Calculated properties

CdI2-type hafnium diselenide, +3.6% shear, axes [1$\bar{1}$00] and [11$\bar{2}$0] by r2SCAN+rVV10 -> calculated minimum direct band gap 1.514 eV [expt.: unstrained HfSe2 (1T, P-3m1): smallest direct gap 2.02 eV (reflectivity)]